First-principles data

We ran r2SCAN meta-GGA on AlAsIn$_{2}$N$_{2}$ (Pm) (-1.6% (010) biaxial strain) and found that its computed E$_{gap}$ is 0.00 eV. We ran GGA-PBEsol on AsLi$_{6}$NbO$_{8}$ (P2) (+3% [010] uniaxial strain) and found that its volume per atom is 9.0 Å³ per atom. When NbTaTi$_{2}$W$_{4}$ (P2/m) is calculated with rev-vdW-DF2, the D(E) averaged from about 0.2 eV below to about 0.2 eV above E$_{F}$ is 1.162 states/eV per atom. We ran GGA-PBE on Al$_{2}$CoCu (P4/mmm) (external pressure of 6 GPa) and found that its computed E$_{gap}$ is 0.00 eV. When BiLiO$_{6}$Zr$_{2}$ (P4/mmm) is calculated with GGA-PBE, the effective mass of electrons is 0.46 m_e. We ran GGA-PBEsol on Co$_{11}$Rh (Pmm2) (+3% (100) biaxial strain) and found that its cell parameter a is 2.443 Å, its lattice parameter b is 12.34 Å, its unit-cell edge length c is 4.417 Å, its mass per unit volume is 9.368 g/cm³, its ⟨d$_{NN}$⟩ is 2.443 Å and its shortest Rh–X distance (X in the first shell) is 2.443 Å. We ran GGA-PBE on HfLi$_{2}$O$_{6}$W (C2) (-1.6% [001] uniaxial strain) and found that its longest O bond length in the first coordination shell is 2.180 Å and its average transverse strain is -0.078 %. When AlAs$_{3}$Ga$_{2}$ (P3m1) is calculated with GGA-PBEsol (remark: without LO-TO splitting), the maximum zone-center phonon frequency (no LO-TO splitting) is 363 cm⁻¹. We ran MACE-MPA-0 (machine-learned potential) on CsGaOS (Pmm2) and found that its lowest zone-center optical phonon frequency (negative if imaginary) is 28.49 cm⁻¹. When cubic Co$_{3}$O$_{4}$ is calculated with GGA-PBEsol, the computed direct band gap is 0.184 eV. When beta-N$_{4}$Si$_{3}$ (+1% [0001] uniaxial strain) is calculated with GFN1-xTB (tight binding), the volume per atom is 11.4 Å³ per atom. In experiments on unstrained N4Si3 (P63/m), the volume is 10.40 Å³/atom (295 K, diffraction). We ran GGA-PBE on CoMo$_{2}$NiP$_{2}$ (P-62m) and found that its ΔE$_{f}$ is -0.61 eV per atom. We ran GGA-PBEsol on BiSb (Fm-3m) (remark: doubtful: it includes the strain energy of another functional's geometry) and found that its energy relative to the R3m phase is 29.10 meV/atom. When C$_{2}$SiTi (R3m) (+1% (0001) biaxial strain) is calculated with r2SCAN meta-GGA, the volume per atom is 11.9 Å³ per atom. We ran PBE+U on Li$_{3}$O$_{16}$V$_{6}$ (Pm) and found that its cell parameter a is 6.795 Å, its lattice parameter b is 3.666 Å, its unit-cell edge length c is 12.03 Å and its β angle of the conventional unit cell is 104.8 deg. We ran GGA-PBE on Cd$_{2}$Hg$_{3}$S$_{8}$Zn$_{3}$ (P3m1) and found that its volume per atom is 24.1 Å³ per atom. We ran PET-OMat-S (machine-learned potential) on WMoN2 (P-3m1) and found that its compression modulus is 352 GPa. We ran SevenNet-l3i5 (machine-learned potential) on alpha-CsSnI3 (Pm-3m) (+2% uniaxial strain along [001]) and found that its volume per atom is 50.3 Å³ per atom. When unstrained CsSnI3 (Pnma) is measured, the volume is 43.59 Å³/atom (300 K, diffraction). We ran GGA-PBE on Al$_{2}$Cu$_{5}$Pt (R-3m) (external pressure of 6 GPa) and found that its volume per atom is 12.5 Å³ per atom. When GeSi3 (R3m) (+2.4% biaxial strain in the (0001) plane, other dimensions held) is calculated with MACE-MPA-0 (machine-learned potential) (remark: without LO-TO splitting), the maximum zone-center phonon frequency (no LO-TO splitting) is 381 cm⁻¹. Experimentally, Si0.75Ge0.25 (diamond-type random alloy, Fd-3m) has a highest zone-centre phonon of 502 cm⁻¹ (film, 300 K, Raman scattering). We ran CHGNet 0.3.0+D3(BJ) (machine-learned potential) on cubic perovskite AlLaO$_{3}$ (+1.5% [110] uniaxial strain) and found that its E(ε) − E(0) is 1.997 meV/atom and its uniaxial stress σ (positive in tension) is 3.980 GPa. We ran GGA-PBE on NbV4Ni4P4 (I4/m) and found that its magnetization M is 0.00 μ_B/atom. When HfO$_{7}$Sr$_{3}$Ti (I4mm) is calculated with r2SCAN meta-GGA, the cell parameter a is 4.018 Å, the unit-cell edge length c is 20.58 Å, the mass per unit volume is 6.011 g/cm³, the ⟨d$_{NN}$⟩ is 2.133 Å, the shortest Hf–X distance (X in the first shell) is 2.009 Å and the longest Hf bond length in the first coordination shell is 2.096 Å. We ran r²SCAN+D4 on matlockite-type BaClF (P4/nmm) (external pressure of 4.5 GPa) and found that its volume per atom is 21.4 Å³ per atom. As measured, BaClF (P4/nmm) at ambient pressure has a volume of 23.25 Å³/atom (diffraction).